Simulation summary

crystal, space group, case, expt., theory, remark, result
trigonal Zn3SeTe2, P3m1, -, -, DFT (r2SCAN), -, elastic constant C13 30.35 GPa; elastic constant C33 102.1 GPa; elastic constant C44 23.06 GPa; Poisson's ratio (Hill average) 0.289; longitudinal speed of sound in a polycrystal 4.012 km/s; transverse speed of sound in a polycrystal 2.184 km/s
orthorhombic CoFe2 intermetallic, Fmmm, under biaxial strain of -2% in the (001) plane, -, DFT (PBE), doubtful, density of states within about 0.2 eV of the Fermi level 0.646 states/eV per atom
monoclinic ordered GeSe0.5Te0.5, Cm, +0.75% uniaxial strain parallel to [010], -, HSE06@PBE, -, theoretical band gap 0.6 eV
orthorhombic Ta3CN2, Pmm2, -2.4% uniaxial strain parallel to [100], -, SCAN, -, theoretical band gap 0.0 eV
rhombohedral iridium nickel silicide Ir3NiSi4, R3, -, -, MACE-MPA-0 (machine-learned potential), -, lowest optical phonon at the zone centre (negative if imaginary) 88.42 cm⁻¹
monoclinic NaMgBO3, C2/c, -, -, DFT (PBEsol), -, theoretical smallest direct gap 3.692 eV
monoclinic ordered Hf0.5Zr0.5SnSe4, C2, "(010) biaxial strain, ε_∥ = -3%, ε_⊥ = 0", -, DFT (PBEsol), -, mean electron mass 0.57 m_e
monoclinic VNiP2S6, C2, -, -, rVV10, -, density 3.126 g/cm³; mean distance to the nearest neighbour 2.162 Å; lattice constant a 5.953 Å; lattice constant b 10.31 Å; lattice constant c 6.613 Å; β of the conventional cell 107.7 °
orthorhombic Cu3CSe, Pmmm, -, -, DFT (PBE), -, lattice constant a 2.790 Å; lattice constant b 3.831 Å; lattice constant c 6.519 Å; density 6.710 g/cm³; mean distance to the nearest neighbour 2.096 Å; shortest distance from Cu to its first shell of neighbours 1.916 Å
K2TeOF4, Cmcm, -, -, HSE06@PBE, -, theoretical band gap 6.5 eV
monoclinic ordered AlTe0.5Se0.25S0.25, Pm, -, -, MACE-MPA-0 (machine-learned potential), -, shear modulus (Hill average) 14.97 GPa; Young's modulus (Hill average) 38.73 GPa; Poisson's ratio (Hill average) 0.293; longitudinal speed of sound in a polycrystal 3.893 km/s; transverse speed of sound in a polycrystal 2.105 km/s; elastic Debye temperature 227.3 K
rhombohedral ordered Ge0.2Sn0.8C, R3m, -, -, DFT-LDA, -, volume 16 Å³/atom
wurtzite gallium monoarsenide, -, -, GaAs (F-43m): band gap 1.43 eV (bulk), GW (G₀W₀@PBE), -, theoretical smallest direct gap 1.179 eV
orthorhombic NiAg intermetallic, Cmmm, -, -, r²SCAN+rVV10, doubtful, density of states within about 0.2 eV of the Fermi level 0.876 states/eV per atom; spin polarisation near the Fermi level -61.80 %
hexagonal lithium metaaluminate, P6_3/mmc, -, LiAlO2 (P41212): volume 10.52 Å³/atom (diffraction), SevenNet-l3i5 (machine-learned potential), -, volume 10 Å³/atom
rhombohedral ordered SnS0.5Se0.5, R-3m, -, -, DFT-LDA, doubtful: it includes the strain energy of another functional's geometry, energy of formation -0.5 eV/atom